rev-vdW-DF2 run on rock-salt strontium monosulfide in Fm-3m finished: volume per atom = 27.2 Å3/atom [observed: volume = 27.26 Å³/atom (diffraction)]
EAM (force field) run on cubic TiMo in Pm-3m finished: volume per atom = 16.4 Å3/atom
GGA-PBE run on hexagonal YGa2 in P6/mmm finished: volume per atom = 21.2 Å3/atom [observed: volume = 21.10 Å³/atom (diffraction)]
GGA-PBE run on D022-TiGa3 in I4/mmm finished: volume per atom = 15.9 Å3/atom [observed: volume = 15.67 Å³/atom (diffraction)]
r²SCAN run on rock-salt zirconium(III) nitride, under 4 GPa pressure finished: volume per atom = 11.9 Å3/atom [observed: ZrN (Fm-3m) at ambient pressure: volume = 11.99 Å³/atom (diffraction)]
SevenNet-l3i5 (machine-learned potential) run on cubic AgAl in P2_13 finished: volume per atom = 16.9 Å3/atom [observed: AgAl (R-3m): volume = 17.18 Å³/atom (diffraction)]
GGA-PBEsol run on fluorite-type scandium(II) hydride finished: volume per atom = 8.8 Å3/atom [observed: volume = 9.12 Å³/atom (diffraction)]
AM05 run on cubic disodium molybdate finished: volume per atom = 13.8 Å3/atom [observed: volume = 13.50 Å³/atom (298 K, diffraction)]
r²SCAN run on rhombohedral WVN in R3m finished: volume per atom = 11.3 Å3/atom
r²SCAN run on B1 lead monoselenide finished: volume per atom = 29.4 Å3/atom [observed: volume = 28.67 Å³/atom (298 K, diffraction)]
r²SCAN run on CsCl-type ScRu finished: volume per atom = 16.4 Å3/atom [observed: volume = 16.43 Å³/atom (diffraction)]
PET-MAD-S 1.6 (machine-learned potential) run on cubic ordered Ta0.75Nb0.25C in Pm-3m finished: volume per atom = 11.1 Å3/atom
GGA-PBEsol run on gallium mononitride finished: volume per atom = 11.4 Å3/atom [observed: volume = 11.52 Å³/atom (diffraction)]
BLYP run on Pd in Fm-3m finished: volume per atom = 16.4 Å3/atom [observed: volume = 14.71 Å³/atom (diffraction)]
GFN1-xTB (tight binding) run on Nb in Im-3m finished: volume per atom = 19.1 Å3/atom [observed: volume = 18.56 Å³/atom (diffraction)]
GGA-PBEsol run on α-rhombohedral elemental boron, (10-10)-plane biaxial strain: -0.8% finished: volume per atom = 7.1 Å3/atom [observed: unstrained B (R-3m): volume = 7.32 Å³/atom (diffraction)]
DFT-LDA run on bcc elemental potassium finished: volume per atom = 58.6 Å3/atom [observed: volume = 72.23 Å³/atom (78 K, diffraction)]
DFT-LDA run on stannite CZGeS finished: volume per atom = 17.7 Å3/atom
GGA-PBEsol run on CdO in Fm-3m, +0.8% uniaxial strain along [111] finished: volume per atom = 12.9 Å3/atom [observed: unstrained CdO (Fm-3m): volume = 12.94 Å³/atom (diffraction)]
PBE+D3 run on AlBAs2 in R3m finished: volume per atom = 18.5 Å3/atom
r²SCAN run on zinc-blende AlP in F-43m finished: volume per atom = 20.6 Å3/atom
DFT-LDA run on gamma titanium monoaluminide finished: volume per atom = 15.3 Å3/atom
PET-OMat-S (machine-learned potential) run on α-LiAlO2 in R-3m finished: volume per atom = 8.3 Å3/atom [observed: LiAlO2 (P41212): volume = 10.52 Å³/atom (diffraction)]
r²SCAN run on tetragonal ordered In0.5Al0.5P in P-4m2 finished: volume per atom = 23.0 Å3/atom